Calculated properties

BiCdO2Cl (space group P2_1/m, #11) was studied in BEEF-vdW, where its E_form equals -1.27 eV per atom.
Experimentally, FeBr2 (P-3m1) has a formation enthalpy of -248.95 kJ/mol (298.15 K). FeBr2 (space group P-3m1) was studied in HSEsol, where its E_form equals -0.97 eV per atom.
In experiments on RuGa2 (Fddd), the formation enthalpy is -123 kJ/mol (give or take 0.017, by direct synthesis calorimetry). intermetallic RuGa2 (space group Fddd, #70) was studied in revPBE+D3, where its E_form equals -0.49 eV per atom.
In the lab, CdCr2Se4 (Fd-3m) shows a = 10.74 Å (cubic spinel, 300 K, X-ray diffraction). Within MS2, spinel CdCr2Se4 (space group Fd-3m) is found to have a cell parameter a of 10.768 angstrom.
In the lab, Cs3Sb2I9 (P-3m1) shows a band gap of 2.04 eV (2D layered, approximate). Within an optimally tuned hybrid with spin-orbit coupling, Cs3Sb2I9 (space group P-3m1) (on the r2SCAN+rVV10 structure) is found to have a calculated Eg of 2.25 eV.
In the lab, AlCl3 (C2/m) shows a formation enthalpy of -704.2 kJ/mol (298.15 K). AlCl3 (space group C2/m) was studied in r2SCAN-L, where its E_form equals -1.72 eV per atom.
CoCr2O4 spinel was studied in DFT (PBE) (remark: of the electrons alone, at long wavelengths), where its index of refraction (n) equals 3.31 and its birefringence Δn equals 0.000.
Within vdW-DF2, Ruddlesden–Popper Sr3Ti2O7 is found to have an E_form of -3.45 eV per atom.
Within r2SCAN+rVV10, intermetallic Sc5Sn3 (space group P6_3/mcm, #193) is found to have a magnetization M of 0.00 Bohr magnetons per atom.
orthorhombic Al2W3O12 was studied in DFT (PBEsol), where its highest phonon frequency as q → 0 including the nonanalytic term equals 1040 cm-1.
Experiment gives Tl2S (R3) a volume of 28.71 Å³/atom (diffraction). Tl2S (space group R3) was studied in DFT (PBEsol), where its cell volume per atom equals 28.3 Å3/atom.
Experiment gives Li(H2SeO3)(HSeO3) (Pc) an optical gap of 4.9 eV (single crystal, 293 K, optical absorption edge). Li(H2SeO3)(HSeO3) (space group Pc, #7) was studied in rVV10, where its calculated minimum vertical gap between the valence and conduction bands equals 4.05 eV.
ErFeO3 orthoferrite was studied in HSEsol (remark: in its own antiferromagnetic order; 4f moments left out), where its magnetization M equals 0.00 Bohr magnetons per atom.
FePS3 (space group C2/m, #12) was studied in HSEsol, where its E_form equals -0.55 eV per atom.
When CaTa4O11 (P6322) is measured, the band gap is 4.4 eV (powder). calciotantite (CaTa4O11) (using the r²SCAN-relaxed structure) was studied in G₀W₀@r2SCAN, where its calculated Eg equals 5.50 eV.
Experimentally, CsIO3 (R3m) has a = 6.605, c = 8.087 Å (296 K, diffraction). Within RPBE, CsIO3 (space group R3m, #160) is found to have a cell parameter a of 7.007 angstrom and a cell length c of 9.370 angstrom.
Within HSE06, corrected for spin-orbit coupling, BiO(IO3) (space group Pca2_1, #29) is found to have a calculated minimum vertical gap between the valence and conduction bands of 3.73 eV.
Within hybrid DFT (HSE06), BaMn2P2 (barium manganese phosphide) (space group I4/mmm, #139) (remark: in its own antiferromagnetic order) is found to have a magnetization M of 0.00 Bohr magnetons per atom.
Measurements on CsCuS6 (P-1) find a volume of 25.24 Å³/atom (diffraction). CsCuS6 (cesium copper sulfide) (space group P-1, #2) was studied in DFT (r2SCAN), where its cell volume per atom equals 26.3 Å3/atom.
As measured, Pd2Si (P-62m) has a formation enthalpy of -240.2 kJ/mol. Within DFT (PBEsol), hexagonal Pd2Si is found to have an E_form of -0.76 eV per atom.
PbTaSe2 (lead tantalum selenide) (space group P-6m2, #187) was studied in revPBE+D3, where its E_form equals -0.68 eV per atom.
Experiment gives AgI (P63mc) a shear modulus of 4.4 GPa (β), a Young's modulus of 12 GPa (β), a Poisson's ratio of 0.413 (wurtzite, 298 K, Hill average of measured single-crystal constants, ultrasonic pulse), a C11 of 29.3 GPa (wurtzite, 298 K), a C12 of 21.3 GPa (295 K) and a C13 of 19.6 GPa (wurtzite, 298 K). Within revTPSS, β-AgI is found to have a shear modulus (isotropic average) of 4.83 GPa, a polycrystalline Young's modulus E of 13.7 GPa, a ν_iso of 0.416, a C11 of 34.1 GPa, a C12 of 25.1 GPa and a C13 of 22.3 GPa.
Experiment gives NdAlO3 (R-3c) a formation enthalpy of -3.7189 eV/atom (perovskite, 298 K). NdAlO3 (space group R-3c) was studied in DFT (PBEsol), where its E_form equals -3.35 eV per atom.
In experiments on Bi12GeO20 (I23), the static permittivity is 38.7 (single crystal, 300 K, clamped (constant strain)). Within DFT (PBEsol), sillenite-type Bi12GeO20 is found to have a static k value of 33.9.